{"compound": "Ta3WTi2C6", "space_group": "P-3m1", "system": "-0.5% uniaxial strain along [11-20]", "method": "DFT-HSE06", "V/N [Å³/atom]": 10.5}
{"compound": "YbSb2O4I", "space_group": "P4/mmm", "method": "DFT-HSE06", "remark": "4f levels left out", "calculated band gap [eV]": 0.00}
{"compound": "Bi2Te3", "space_group": "R-3m", "system": "at 3 GPa", "method": "MS-B86bl", "V/N [Å³/atom]": 31.0, "measured": "Bi2Te3 (R-3m) at ambient pressure: volume 33.87 Å³/atom (diffraction)"}
{"compound": "Cs4Au2PAs", "space_group": "Amm2", "method": "DFT-HSE06", "calculated direct band gap [eV]": 1.519, "isotropic shear modulus μ (Hill approximation) [GPa]": 5.09, "Young's modulus (Voigt–Reuss–Hill average) [GPa]": 13.86, "ν (Hill average)": 0.361, "longitudinal wave speed c_L in a polycrystal [km s⁻¹]": 2.001, "S-wave velocity of the polycrystalline material [km s⁻¹]": 0.934}